Compound & Symmetry & Case & Functional & Remark & Result & measured \\
\hline
PuGe & No. 62 & - & r²SCAN-L & - & total magnetic moment per atom 2.90 μB per atom & - \\
SnPt2Se6 & No. 12 & -1% uniaxial strain along [010] & r²SCAN+D3(BJ) & - & average electron effective mass 0.42 m0 & - \\
Y2W & No. 139 & - & PBEsol & without LO-TO splitting & highest Γ-point phonon frequency 176 cm^-1 & - \\
Zr2HfCu3 & No. 123 & - & optPBE-vdW & - & D(E) averaged from about 0.2 eV below to about 0.2 eV above EF 1.327 states/eV per atom & - \\
CoIrAg14 & No. 65 & - & r²SCAN & doubtful: it includes the strain energy of another functional's geometry & heat of formation 0.16 eV per atom & - \\
LaSiO & No. 166 & - & PBEsol & - & V/N 19.6 Å3/atom & - \\
CdZn2S2Se & No. 160 & - & vdW-DF-cx & - & incompressibility 63 GPa & - \\
ordered Cd0.75Zn0.25Te0.5Se0.5 & No. 8 & P1 order with 50% unlike pairs & r²SCAN & - & hole effective mass (harmonic mean over directions) 0.239 m0 & - \\
15R-ZnS & No. 160 & - & rVV10 & - & V/N 20.3 Å3/atom & volume = 19.85 Å³/atom (15-layer polytype, diffraction) \\
SbAl4BAs6 & P3m1 & - & PBEsol & - & heat of formation -0.07 eV per atom & - \\
InGa5N3As3 & No. 25 & - & SevenNet-0 (machine-learned potential) & - & heat of formation -0.11 eV per atom & - \\
Cr13CoIr2 & P4/mmm & - & r²SCAN & doubtful & lowest optical-branch frequency at the BZ center (negative for an imaginary mode) 107.8 cm^-1 & - \\
Ti2CoAl5 & C2/m & - & PET-OMat-S (machine-learned potential) & - & V/N 15.3 Å3/atom & - \\
Hf2ZrVN4 & No. 47 & - & PBEsol & - & total magnetic moment per atom 0.14 μB per atom & - \\
NiAlAsSe & No. 160 & - & r²SCAN & - & Debye temperature from elastic constants 250.1 K & - \\
Nb2SbO7F & No. 65 & - & r²SCAN & - & heat of formation -2.59 eV per atom & - \\
Rh2Al3 & No. 164 & - & AM05 & - & V/N 15.3 Å3/atom & - \\
LaLuAl2O6 & No. 123 & at 3 GPa & HSE06 & - & calculated band gap 4.72 eV & - \\
Ni8In2Sb & No. 12 & - & SevenNet-0 (machine-learned potential) & without LO-TO splitting & highest Γ-point phonon frequency 382 cm^-1 & - \\
C12H9NOS2 & No. 14 & - & HSE06+D3 & - & shortest N–neighbor distance in the first coordination shell 1.368 Å; largest N–ligand distance in the first coordination shell 1.440 Å & - \\
TiPt2Al & No. 123 & - & r²SCAN & - & lowest optical-branch frequency at the BZ center (negative for an imaginary mode) 81.36 cm^-1 & - \\
Ba3Ga4Sn2 & C2/m & - & SevenNet-l3i5 (machine-learned potential) & - & GH 14.43 GPa; Young's modulus E in the Hill approximation 38.01 GPa; Hill-averaged Poisson ratio 0.317; longitudinal acoustic velocity (polycrystalline average) 3.154 km/s; polycrystalline transverse sound velocity 1.632 km/s; Debye temperature from elastic constants 172.0 K & - \\
CsCrSO6 & No. 149 & on the lattice of CsMoSO6 & HSE06 & - & calculated band gap 1.52 eV & - \\
Cu3NbO4 & No. 121 & - & mBJ & - & average electron effective mass 0.57 m0 & - \\